First-principles data

Hf2NbC2 [R-3m] was studied in PET-OMAD-S (machine-learned potential) (remark: without LO-TO splitting), where its highest zone-center phonon frequency equals 607 cm⁻¹.
Within HSE06+D3(BJ), 2H-NbS2 (strained +4.5% in shear between [1-100] and [0001]) is found to have a lowest optical phonon at the zone centre (negative if imaginary) of 38.64 cm⁻¹.
Within DFT (PBEsol), LiBeAs [P63/mmc] is found to have an elastic Debye temperature of 455.1 K.
Within DFT-LDA, Zr [Fm-3m] is found to have a calculated band gap of 0.00 eV. In experiments on Zr (P63/mmc), the band gap is 0 eV (a metal, no gap).
Within r2SCAN+SOC, ZrNb2Al [P4/mmm] is found to have a volume of 18.7 Å³ per atom.
Bi3SbSe2Te4 [R3m] was studied in rVV10, where its calculated band gap equals 0.26 eV.
Within SevenNet-l3i5 (machine-learned potential), YScAu [I4mm] is found to have a lowest optical phonon at the zone centre (negative if imaginary) of 67.44 cm⁻¹.
YOsH6 [R-3m] was studied in SCAN+rVV10, where its net magnetic moment equals 0.12 μB per atom.